Computed values

| Crystal | Symmetry | Theory | Static dielectric constant | experiment |
|---|---|---|---|---|
| cubic AuSrBaSb | F-43m | r²SCAN and r²SCAN+rVV10 | 27.4 | - |
| monoclinic Ag2B2Se3S | C2 | r2SCAN | 10.3 | - |
| trigonal CaBa2Te3 | P-3m1 | r²SCAN and r²SCAN+rVV10 | 11.4 | - |
| rhombohedral IrLu6O12 | R-3 | r²SCAN and HSE06 | 19.4 | - |
| monoclinic RuLa2CaO6 | P2_1/c | r²SCAN and HSE06 | 21.3 | - |
| Ag2MoO4 | Fd-3m | r2SCAN | 10.0 | static permittivity 8.1 (polycrystal, microwave permittivity) |
| orthorhombic Ca3SeS2 | Immm | r2SCAN | 11.1 | - |
| Ruddlesden-Popper ZrBa2O4 | I4/mmm | r2SCAN | 35.6 | - |